Calculated properties

Task: estimate the r2SCAN, without spin-orbit coupling, over all directions result for monoclinic In₆Se₇ [P2₁/m].
Answer: electron effective mass 0.35 m0

Task: estimate the DD-RSH-CAM with spin-orbit coupling result for chalcopyrite BeSiAs₂.
Answer: computed band-gap energy 1.57 eV

Q: What does DFT-r2SCAN give for hexagonal SnIrHf [P6̄2m]?
A: The shear modulus G is 72 GPa and the modulus of elasticity is 190 GPa.

Q: What does DFT-HSE06 give for monoclinic Ag₂CeTl₂S₄ [C2/m]?
A: The computed smallest direct band-gap energy Eg,dir is 1.95 eV, the D_calc is 6.64 g cm⁻³ and the decomposition energy (negative if stable) is 61 meV atom⁻¹.

Q: What does r2SCAN+rVV10 give for cinnabar (HgS) [P3121]?
A: The computed band-gap energy is 1.64 eV.
In experiments on it, the band gap is 2.0 eV.

Q: What does DFT-HSE06 give for Cu3NbTe2S2 [Cmm2]?
A: The computed band-gap energy is 1.65 eV.

Task: estimate the DFT-r2SCAN result for monoclinic Sn₂Ti₅ [C2/m].
Answer: shear modulus G 59 GPa and modulus of elasticity 151 GPa

Task: estimate the DFT-r2SCAN result for hexagonal ZnNiPr [P6̄2m].
Answer: bulk modulus K 81 GPa

Q: What does r2SCAN+rVV10 give for tetragonal In₂SbAs [P4̄m2] (remark: without scattering by electrons)?
A: The phononic thermal conductivity κph parallel to the crystallographic a axis at 300 K from the BTE at the r2SCAN level is 12.84 W/m·K, the component of the lattice thermal conductivity tensor along b at 300 K (DFT-r2SCAN, BTE) is 12.84 W/m·K, the phonon thermal conductivity along the c axis at 300 K from r2SCAN Boltzmann transport calculations is 11.48 W/m·K, the mean κ_lat at 300 K with no phonon–isotope scattering (r2SCAN phonon BTE) is 12.42 W/m·K and the lattice thermal conductivity along the most conductive direction at 300 K (BTE, r2SCAN) is 12.84 W/m·K.

Task: estimate the DFT-r2SCAN result for sulvanite-type copper tantalum selenide (100) [P4̄3m] (remark: may be polar).
Answer: γ_surf 0.64 J/m^2

Q: What does evGW0 give for skutterudite Sn3Ir2Te3 [R-3]?
A: The computed band-gap energy is 1.20 eV.

Q: What does DFT-r2SCAN give for Ti3GeN [Cmcm]?
A: The shear modulus G is 107 GPa and the modulus of elasticity is 267 GPa.

Task: estimate the r2SCAN+U result for monoclinic Fe₂MgCu₃O₈ [C2/m].
Answer: D_calc 3.68 g cm⁻³, decomposition energy (negative if stable) 175 meV atom⁻¹ and N(EF) 0.09 per eV per atom

Q: What does DFT-r2SCAN give for hexagonal SnYLi [P6̄2m]?
A: The D_calc is 4.99 g cm⁻³, the decomposition energy (negative if stable) is 10 meV atom⁻¹, the cohesive energy is 3.74 eV per atom and the N(EF) is 0.09 per eV per atom.

Q: What does r2SCAN+rVV10 give for orthorhombic Sn₃GaSr₄ [Pmm2]?
A: The shear modulus G is 26 GPa and the modulus of elasticity is 64 GPa.

Task: estimate the DFT-r2SCAN result for cubic Nb₄Sr₃O₁₂ [Im3̄m].
Answer: formation energy per atom -3.12 eV per atom

Q: What does DFT-r2SCAN give for hexagonal Mn₁₂Dy₂P₇ [P6̄]?
A: The average volume per atom is 14.1 Å³ per atom.

Task: estimate the r2SCAN, harmonic result for SrAu4Zn6 [P-6m2].
Answer: minimum optical phonon frequency at q = 0 (r2SCAN, imaginary given as negative) 32 cm^-1, r2SCAN maximum zone-center phonon frequency without the nonanalytic correction 176 cm^-1, lowest phonon frequency at cell-doubling wave vectors from r2SCAN (negative values denote imaginary modes) 26 cm^-1, frequency of the leading phonon instability in r²SCAN (negative, 0 if no mode is unstable) 0 cm^-1, upper limit of the r2SCAN phonon spectrum 195 cm^-1 and average phonon frequency ⟨ω⟩ calculated with r2SCAN 110 cm^-1

Task: estimate the r2SCAN+DMFT at 600 K with J = 0.2 eV and a fixed double counting, paramagnetic, with an assumed rate for phonons result for cubic Ni₇Fe [Fm3̄m] (j: 0.2, double counting: fixed, bands: r2scan, kelvin: 600) (remark: with mostly assumed scattering).
Answer: DMFT resistivity in the paramagnetic state at 600 K 32 μΩ-cm

Q: What does Meep, on r2SCAN give for orthorhombic Hg₂Ag₃CuTm₄ [Amm2]?
A: The extinction ratio of the wire-grid polariser at a wavelength of 365 nm is 23.3 dB and the 365 nm transmittance as a wire-grid polarizer is 65 %.

Q: What does DFT-r2SCAN give for tetragonal Zn₃Ag₄ [I4/mmm]?
A: The formation energy per atom is -0.03 eV per atom.

Q: What does DFT-r2SCAN give for cubic CaGeF₆ [Fm3̄m]?
A: The formation energy per atom is -3.30 eV per atom.

Q: What does AMSET without the carriers' screening of phonons (r2SCAN's bands fitted to HSE06's, with spin-orbit coupling) give for tetragonal GaInZnTe₄ [I4̄]?
A: The fraction of hole scattering due to polar phonons in the pure crystal at 600 K is 91 %, the AMSET peak σS² along the most favorable axis divided by σS² along the least favorable axis at equal p-type doping and 600 K is 1.0, the AMSET best-axis power factor S²σ at optimal hole doping at 600 K is 14.7 μW/(cm K²), the p-type conductivity at p = 10¹⁹ cm⁻³ and 600 K (AMSET) is 47 S/cm and the hole mobility at p = 10¹⁹ cm⁻³ and 600 K (AMSET) is 29 cm2/V·s.

Q: What does DFT-r2SCAN give for the (100) surface of Lu2ZnSe4 [Fd-3m]?
A: The γ_surf is 0.52 J/m^2.

Task: estimate the Boltzmann equation in r2SCAN+rVV10 result for monoclinic Cu₂GeTe₂S [Cc] (temperature: 300, grain: 20).
Answer: mean fractional phonon linewidth at T = 300 K from r²SCAN Boltzmann transport calculations 2.24 % and coherence fraction κC/(κP + κC) at 300 K from r2SCAN BTE calculations 3.32 %

Q: What does DFT-r2SCAN give for the (11-22) surface of Ni2Ga [P63/mmc] (no spin)?
A: The E_vac − EF is 4.60 eV.

Task: estimate the DFT-r2SCAN result for tetragonal Au₂TbSi₂ (112) [I4/mmm].
Answer: E_vac − EF 4.55 eV

Q: What does r2SCAN, for the best-conducting or the mean polarisation give for orthorhombic Ga₂Ta [Cmmm] (remark: above a zero of ε1 at 1.04 eV that is too damped to count)?
A: The lowest plasmon excitation energy (polarization-averaged or polarized along the best-conducting direction) is 18.04 eV.

Task: estimate the fully quasi-harmonic phonons in HSE06 (with r2SCAN's k-mesh correction) result for spinel Sc₂ZnO₄.
Answer: αV/3 (300 K, full QHA, HSE06) 7.5 ppm/°C

Task: estimate the r2SCAN+U result for kagome-staircase nickel orthovanadate.
Answer: phonon mean free path at 50% cumulative lattice thermal conductivity at 300 K (BTE, r2SCAN+U) 79.8 nm and Γ_4ph/Γ_total of heat-carrying phonons at 300 K (r2SCAN+U, BTE) 3.0 %

Q: What does DFT-r2SCAN give for Cu2BeSiS4 [I-42m] (temperature: 600, carriers: electrons, doping: 19)?
A: The electron mobility μe at 600 K along the second-highest-mobility axis (AMSET) is 52 cm2/V·s, the polar optical phonon (POP) fraction of intrinsic electron scattering at 600 K is 92 %, the electron POP scattering rate at 600 K (undoped crystal) is 61.2 per ps, the AMSET-calculated mobility at 600 K for an electron concentration of 10¹⁹ cm⁻³ is 23 cm2/V·s, the electrical conductivity at an electron concentration of 10¹⁹ cm⁻³ and 600 K (AMSET) is 37 S/cm and the n-type PF_max at 600 K (AMSET, best axis) is 30.7 μW/(cm K²).

Q: What does phonons alone in r2SCAN, at 300 K give for trigonal Zn₂MoHf₃ [P3̄m1]?
A: The electron mean free path λ at 300 K (r2SCAN) is 3.3 nm.